DFT results

AlB2-type hafnium diboride, at 10 GPa / DFT (PBEsol) / density of states within about 0.2 eV of the Fermi energy: 0.098 states/eV per atom / polycrystalline shear modulus in the Voigt-Reuss-Hill approximation: 278.6 GPa / Hill Young's modulus EH: 639.6 GPa / second-order elastic constant C11: 686.6 GPa / second-order elastic constant C12: 88.42 GPa / second-order elastic constant C13: 161.3 GPa [experiment: HfB2 (P6/mmm) at ambient pressure: shear modulus = 228 GPa, Young's modulus = 581 GPa (polycrystal, 97.2% dense, micro-indentation at 3 N)]
CsCl-type LaCd in Pm-3m, at 2 GPa / revTPSS / density of states within about 0.2 eV of the Fermi energy: 1.217 states/eV per atom / average vF: 3.498 10⁵ m/s
Ti₂CS MAX phase, +1% equibiaxial strain in (0001) / PW91 / density of states within about 0.2 eV of the Fermi energy: 0.283 states/eV per atom / strain energy per atom: 2.842 meV per atom / average in-plane stress (tensile positive): 3.587 GPa
Cu in Fm-3m / DFT (PBE) / density of states within about 0.2 eV of the Fermi energy: 0.294 states/eV per atom / average vF: 11.24 10⁵ m/s / unscreened plasma energy averaged over polarisation directions: 9.098 eV / ρ0λ averaged over transport directions: 6.738 10⁻¹⁶ Ω m² [experiment: plasma energy = 9.3 eV (optical constants)]
AlB2-type yttrium diboride in P6/mmm, No. 191, -0.75% equibiaxial strain in (101̄0) / WC / density of states within about 0.2 eV of the Fermi energy: 0.327 states/eV per atom / average vF: 5.991 10⁵ m/s / strain energy per atom: 1.882 meV per atom / average in-plane stress (tensile positive): -3.276 GPa
ZrNbN₂ in P6̄m2, No. 187 / DFT (PBE) / density of states within about 0.2 eV of the Fermi energy: 0.380 states/eV per atom / average vF: 4.277 10⁵ m/s
MoZr₂C₂N in P3m1, No. 156 / DFT (PBE) / density of states within about 0.2 eV of the Fermi energy: 0.370 states/eV per atom
TiMo in Pm-3m / revPBE / density of states within about 0.2 eV of the Fermi energy: 1.691 states/eV per atom / average vF: 4.219 10⁵ m/s / unscreened plasma energy averaged over polarisation directions: 8.637 eV / ρ0λ averaged over transport directions: 3.646 10⁻¹⁶ Ω m²
hcp silver in P6₃/mmc, No. 194, at 3 GPa / SCC-DFTB (tight binding) / density of states within about 0.2 eV of the Fermi energy: 0.337 states/eV per atom / average vF: 11.54 10⁵ m/s
LaIn₃ in Pm3̄m, No. 221 / DFT (PBE) (remark: doubtful) / density of states within about 0.2 eV of the Fermi energy: 0.559 states/eV per atom / average vF: 4.816 10⁵ m/s
YGa2 in P6/mmm / DFT (PBEsol) / density of states within about 0.2 eV of the Fermi energy: 0.412 states/eV per atom / average vF: 6.383 10⁵ m/s / unscreened plasma energy averaged over polarisation directions: 4.903 eV / ωp (basal plane): 5.166 eV / ωp ∥ c: 4.330 eV / ρ0λ averaged over transport directions: 14.23 10⁻¹⁶ Ω m²
ZrIr₃ in Pm3̄m, No. 221, at the lattice parameters of TaIr₃ / DFT-LDA / density of states within about 0.2 eV of the Fermi energy: 0.626 states/eV per atom / average vF: 5.687 10⁵ m/s